Calculated properties

Calculations on HfTiSn2O6 (R3) with HSE06 yield a formation energy per atom of -2.5 eV per atom.

Calculations on hexagonal scandium monoxide (P6$_{3}$/mmc, no. 194) with PBEsol yield a shear modulus of 128 GPa and a Young modulus of 312 GPa.

Calculations on monoclinic Cu$_{3}$Co$_{2}$RhO$_{6}$ (C2/m, no. 12) with r²SCAN+U yield a shear modulus of 63 GPa and a Young modulus of 171 GPa.

With r²SCAN+D4, we obtain for monoclinic ThZrTe$_{6}$ (Pm, no. 6) a ρ of 6.78 g/cc and an energy relative to competing phases of 38 meV per atom.

With r2SCAN, we obtain for orthorhombic ZnSnO$_{2}$F$_{2}$ (Pmmm, no. 47) a mean atomic volume of 12 A^3/atom.

With PBEsol, we obtain for ScHfCu4 (P4/mmm) a ρ of 9.07 g/cc, an energy relative to competing phases of 16 meV per atom and a Fermi-level density of states of 0.50 per eV per atom.

With LDA, we obtain for the (001) surface of tetragonal Mg$_{2}$Ti$_{6}$Zn (I4/mmm, no. 139) a surface energy γ of 1.5 J m-2.

With r2SCAN, we obtain for the (110) surface of tetragonal HgZn$_{10}$Tl (I4$_{1}$/amd, no. 141) a work function Φ of 4.1 eV.

Calculations on trigonal Bi$_{2}$MgSnS$_{5}$ (P3m1, no. 156) with r2SCAN yield a shear modulus of 17 GPa and a Young modulus of 42 GPa.

Calculations on monoclinic Be$_{2}$Sn$_{2}$AsP$_{3}$ (C2, no. 5) with Boltzmann equation in r²SCAN yield an off-diagonal share of the lattice thermal conductivity at 300 K from r2SCAN Boltzmann transport of 0.15 %, an anisotropy factor κ$_{lat}$(max)/κ$_{lat}$(min) at T = 300 K from the BTE with the r2SCAN meta-GGA of 1.11, a lowest directional κ$_{L}$ at 300 K (r2SCAN, phonon BTE) of 26.57 W/(m K), a mean fractional phonon linewidth at T = 300 K from r²SCAN Boltzmann transport calculations of 0.35 % and an average κ$_{L}$ at 300 K (BTE, r2SCAN) of 27.73 W/(m K).

With r2SCAN, we obtain for the (101) surface of orthorhombic BaSbTe$_{3}$ (P2$_{1}$2$_{1}$2$_{1}$, no. 19) a surface energy γ of 0.3 J m-2.

Calculations on tetragonal tribarium silicate (I4/mcm, no. 140) with HSE06 yield a calculated energy gap of 5.0 eV.

Calculations on triclinic Ca$_{4}$CoHf$_{5}$Ti$_{5}$TaO$_{28}$ (P1, no. 1) with HSE06 yield a calculated smallest direct band-gap energy E$_{g}$,dir of 4.24 eV and a calculated E$_{gap}$ with SO coupling of 4.20 eV.

With r2SCAN, we obtain for Ca3Ga4O9 (Cmm2) a formation energy per atom of -2.6 eV per atom.

Calculations on rhombohedral antimony selenide (R$\bar{3}$m, no. 166) with HSE06 yield a calculated smallest direct band-gap energy E$_{g}$,dir of 0.32 eV. In experiments on Sb2Se3 (orthorhombic, Pnma), the smallest direct gap is 1.17 eV (298 K).

With G0W0 with the Bethe-Salpeter equation (from r²SCAN), we obtain for monoclinic NiAs$_{2}$S$_{4}$ (P2$_{1}$/c, no. 14) (remark: estimated for the indirect exciton, with the direct one at 1.21 eV) a calculated E$_{g}$^opt (G0W0+BSE) of 1.04 eV.

Calculations on rhombohedral Ta$_{2}$Ru$_{4}$ZnSn (R$\bar{3}$m, no. 166) with HSE06 yield a net spin moment of 0.0 μB/atom.

Calculations on Mg3Sb2 (P-3m1) (temperature: 900, bands: hse06, carriers: holes, doping: 19) with perturbation theory (r²SCAN) yield an optical dielectric constant (AMSET input) of 11.3.

With TASK, we obtain for ZnGa4As4S (R3m) a calculated energy gap of 1.7 eV.

With r2SCAN, we obtain for the (001) surface of tetragonal V$_{2}$MoSi (P4$_{2}$/mmc, no. 131) a work function Φ of 3.9 eV.

With r2SCAN, we obtain for the (110) surface of cubic Mg$_{6}$Sn$_{2}$NH (Fm$\bar{3}$m, no. 225) a surface energy γ of 0.8 J m-2.

Calculations on cubic barium iodide (Fm$\bar{3}$m, no. 225) with r2SCAN yield a vertical energy gap from the conduction band edge to the next band up of 1.21 eV, a closest approach in energy of the top valence band to the next lower band around the VBM of 0.26 eV, a m$_{h}$* along the lightest direction of 0.77 m0, a maximum eigenvalue of the hole effective-mass tensor of 0.77 m0, a splitting between the spin-up and spin-down valence band maxima of 0.00 eV and a separation ΔE between the top valence band and the next lower band at the hole band edge of 0.42 eV.

Calculations on rhombohedral Fe$_{3}$RuO$_{6}$ (R3, no. 146) with r2SCAN yield a formation energy per atom of -1.5 eV per atom.

Calculations on tetragonal Cs$_{2}$PbCl$_{2}$F$_{2}$ (I4/mmm, no. 139) with r²SCAN+rVV10 yield a net spin moment of 0.0 μB/atom.

Calculations on Sr3NiO4 (Pmmm) with r²SCAN+rVV10 yield a mean atomic volume of 15 A^3/atom.

With r2SCAN, we obtain for tetragonal HfTaAl$_{6}$ (P4/mmm, no. 123) a bulk modulus B of 128 GPa.

Calculations on wurtz-stannite Ag$_{2}$CdGeS$_{4}$ with HSE06 yield a calculated energy gap of 1.8 eV. Experiment gives Ag2CdGeS4 (Pna21) a band gap of 2.32 eV (UV/vis/NIR diffuse reflectance).

With r²SCAN+rVV10, we obtain for orthorhombic BaHfTe$_{3}$ (Pnma, no. 62) (temperature: 300) a c-axis phonon thermal conductivity κ$_{ph}$ at T = 300 K (Boltzmann transport equation, r²SCAN meta-GGA) of 0.92 W/(m K).

With r²SCAN+rVV10, we obtain for half-Heusler TiNiGe (temperature: 300, grain: 20) a c-axis phonon thermal conductivity κ$_{ph}$ at T = 300 K (Boltzmann transport equation, r²SCAN meta-GGA) of 26.82 W/(m K).

Calculations on orthorhombic NdYO$_{3}$ (Pnma, no. 62) with r2SCAN yield a formation energy per atom of -3.7 eV per atom.

With perturbation theory (r²SCAN), we obtain for cubic perovskite strontium germanate (temperature: 300, bands: hse06, carriers: electrons, doping: 19) an optical dielectric constant (AMSET input) of 4.3.

Calculations on the (101) surface of tetragonal AgScSe$_{2}$ (I4$_{1}$/amd, no. 141) with r2SCAN yield a surface energy γ of 0.3 J m-2.